Simulation summary

According to PBE0@PBE, pyrite-type germanium oxide (at 3 GPa) has a theoretical smallest direct gap of 3.626 eV. In the lab, GeO2 (rutile, P42/mnm) at ambient pressure shows a band gap of 4.68 eV.

At the DFT-LDA level, NbTaC2 (P4/mmm, No. 123) shows a lattice constant a of 3.130 Å, a lattice constant c of 4.427 Å, a density of 11.40 g/cm³ and a mean distance to the nearest neighbour of 2.213 Å.

According to MACE-MPA-0 (machine-learned potential), SnZrSr2O6 (I4/m, No. 87) has an energy of formation of -2.90 eV per atom.

According to DFT (r2SCAN), W2MoS9 (Cmmm, No. 65) has an energy of formation of -0.10 eV per atom.

At the DFT (PBEsol) level, aluminum arsenide (AlAs) (P6_3mc, No. 186) (using the AlP cell parameters) shows a theoretical band gap of 1.56 eV. Experiment gives unstrained AlAs (zincblende, F-43m) a band gap of 2.15 eV (298 K).

According to PET-OMat-S (machine-learned potential), Cr2WNbN2 (P4mm, No. 99) has an energy of formation of -0.43 eV per atom.

According to DFT (PBE), CuAg2O2 (R-3m, No. 166) has a density of 8.279 g/cm³, a mean distance to the nearest neighbour of 2.219 Å, a lattice constant a of 3.011 Å, a lattice constant c of 23.85 Å and a mean distance from the Cu site to its 6 nearest neighbours of 2.043 Å.

At the DFT (PBE) level, tetragonal LLTO (Ti2LaLiO6) shows a lowest optical phonon at the zone centre (negative if imaginary) of -219.4 cm⁻¹, a mean electronic relative permittivity of 6.338, a long-wavelength refractive index (mean over directions) of 2.518 and a birefringence (extraordinary less ordinary index) of -0.032.

At the DFT (PBE) level, LuYLa2O6 (Pm, No. 6) shows a theoretical band gap of 4.08 eV.

At the PBE+U level, K2MgCrF7 (Imma) shows an energy of formation of -3.34 eV per atom.

At the HSE06@PBE level, CaSeO4 (Cmcm) (on the lattice of CaSO4) shows a theoretical band gap of 6.11 eV.

According to MEAM (force field), PtCu (Amm2) has a volume of 14.4 Å³ per atom.

According to DFT (PBE), NiPtFe (P3m1, No. 156) has a density of states within about 0.2 eV of the Fermi level of 0.899 states/eV per atom, a mean Fermi velocity of 3.902 10⁵ m/s, a spin polarisation near the Fermi level of -59.43 %, a largest spin moment on one atom of 2.847 μB, a Drude plasma energy (mean over directions) of 6.408 eV and a Drude plasma energy (in the basal plane) of 6.997 eV.

At the HSE06+D3(BJ) level, Bi2InGa (P3m1, No. 156) shows a theoretical band gap of 0.00 eV.

According to SCAN, Cd2SSe (P3m1, No. 156) (using the Hg2SSe cell parameters) has a theoretical band gap of 0.94 eV.

At the DFT (r2SCAN) level, H2HgSiO4 (Pmc2_1, No. 26) shows a hole mass (harmonic mean over directions) of 1.615 m_e.

According to DFT (r2SCAN), PbZrBa2O6 (Fm-3m, No. 225) (biaxial ε∥ = +0.75%, (111) plane) has a lattice constant a of 8.516 Å, a density of 7.196 g/cm³, a mean distance to the nearest neighbour of 2.279 Å, a shortest distance from Ba to its first shell of neighbours of 2.995 Å, a longest distance from Ba to its first shell of neighbours of 3.024 Å and a strain normal to the (111) plane of -0.551 %.

At the DFT (PBEsol) level, wurtzite cadmium telluride (P6_3mc, No. 186) shows a lattice constant a of 4.592 Å, a lattice constant c of 7.529 Å, a density of 5.798 g/cm³ and a mean distance to the nearest neighbour of 2.815 Å. Experimentally, it has a = 4.57, c = 7.47 Å (wurtzite, 298 K) and a density of 5.9 g/cm³ (wurtzite, 300 K).

At the DFT (PBE) level, Ge2SnSiO8 (P1, No. 1) (-2.25% equibiaxial strain in (001), other strain components zero) shows a theoretical smallest direct gap of 3.431 eV.

At the PET-MAD-S 1.6 (machine-learned potential) level, Al3Ga2InP6 (P31m, No. 157) shows an elastic constant C44 of 36.92 GPa, a Poisson's ratio (Hill average) of 0.258, a Vickers hardness (empirical estimate) of 6.791 GPa, a longitudinal speed of sound in a polycrystal of 6.374 km/s, a transverse speed of sound in a polycrystal of 3.639 km/s and an elastic Debye temperature of 434.8 K.

At the DFT (PBEsol) level, Zn2SSe (P3m1, No. 156) (biaxial ε∥ = +2%, (11-20) plane) shows a hole mass (harmonic mean over directions) of 0.323 m_e, an energy relative to the unstrained cell of 5.960 meV/atom and a mean in-plane stress, positive in tension of 2.513 GPa.

According to PET-OMat-S (machine-learned potential), GaAgSSe (P3m1, No. 156) (remark: doubtful: it includes the strain energy of another functional's geometry) has an energy of formation of -0.11 eV per atom.

At the SevenNet-l3i5 (machine-learned potential) level, Ta3Al3N8 (Pm, No. 6) shows a bulk modulus of 107 GPa.

According to DFT (PBE), rock-salt LiCl (Fm-3m) has a volume of 17.2 Å³ per atom. Measurements on it find a volume of 17.00 Å³/atom (diffraction).

At the PBE+D3(BJ) level, Mo4Se3S5 (Cm, No. 8) (remark: doubtful) shows a mean electron mass of 0.56 electron masses.

According to DFT (PBE), NaO (Immm) (-3.6% biaxial strain in the (010) plane) has a lowest optical phonon at the zone centre (negative if imaginary) of 209.4 cm⁻¹, a mean electronic relative permittivity of 2.400 and a long-wavelength refractive index (mean over directions) of 1.549.

At the rev-vdW-DF2 level, Mo3WTe8 (Imm2, No. 44) (-1.2% uniaxial strain parallel to [010]) (remark: doubtful) shows a mean electron mass of 0.48 electron masses.

According to PET-MAD-S 1.6 (machine-learned potential), Zr2Al4C5 (R-3m, No. 166) (biaxial ε∥ = +1.5%, (0001) plane) has a volume of 12.4 Å³ per atom. In the lab, unstrained Zr2Al4C5 (R3m) shows a volume of 11.86 Å³/atom (diffraction).

At the optB86b-vdW level, Ge7Si (C2/m, No. 12) (biaxial ε∥ = +0.5%, (001) plane) shows a theoretical smallest direct gap of 0.147 eV.

At the PBE+U level, CrSr2As2O9 (P2_1/m, No. 11) shows a net moment of 0.14 μB per atom.

At the DFT (PBE) level, Ge6SSe2Te3 (C2, No. 5) (biaxial ε∥ = -1%, (001) plane) shows an energy relative to the unstrained cell of 1.155 meV/atom and a mean in-plane stress, positive in tension of -0.626 GPa.

At the DFT (PBE) level, MnPtSb (F-43m) shows a volume of 20.1 Å³ per atom. As measured, MnPtSb (F-43m) has a volume of 19.86 Å³/atom (diffraction).